Computed values

* Zr3Sc [Pm-3m], on the lattice of CeZr3: DFT-PBE (remark: doubtful) total density of states (TDOS) at E_F 1.763 states/eV per atom
* WC-type NbN [P-6m2]: PW91 total density of states (TDOS) at E_F 0.111 states/eV per atom
* trigonal Ge2Ga2Te5 [P-3m1], in the Ge2Sb2Te5 lattice: rVV10 total density of states (TDOS) at E_F 0.441 states/eV per atom
* TiMoS4 [P-6m2], at 6 GPa: optB88-vdW total density of states (TDOS) at E_F 0.308 states/eV per atom
* ErNbC2 [R-3m]: PBE+U total density of states (TDOS) at E_F 0.163 states/eV per atom, avg. Fermi velocity v_F 5.222 10⁵ m/s, spin polarization around the Fermi energy -1.61 %, maximum local spin moment 2.983 μ_B
* NiAs-type PtSn [P63/mmc], under uniaxial strain of -1% in the [11-20] direction: WC total density of states (TDOS) at E_F 0.390 states/eV per atom, avg. Fermi velocity v_F 9.447 10⁵ m/s
* orthorhombic HfMoP2 [Imm2]: optB88-vdW total density of states (TDOS) at E_F 0.146 states/eV per atom
* hexagonal NbSiC2 [P63mc]: DFT-r2SCAN total density of states (TDOS) at E_F 0.393 states/eV per atom
* Gd2CoTiO6 [Fm-3m]: DFT-r2SCAN total density of states (TDOS) at E_F 0.479 states/eV per atom, spin polarization around the Fermi energy -13.37 %, maximum local spin moment 6.877 μ_B
* γ′-tetracobalt nitride: PW91 total density of states (TDOS) at E_F 1.584 states/eV per atom, spin polarization around the Fermi energy -82.81 %, maximum local spin moment 1.900 μ_B; vs experiment: Co4N (Pm-3m): ordered moment = 1.48 μB (film, for Co, 300 K, XMCD)
* monoclinic PdPtGeSi [Pm], -4.5% (100) biaxial strain: PW91 total density of states (TDOS) at E_F 0.265 states/eV per atom
* triclinic CaZrC4 [P-1]: DFT-PBEsol total density of states (TDOS) at E_F 0.243 states/eV per atom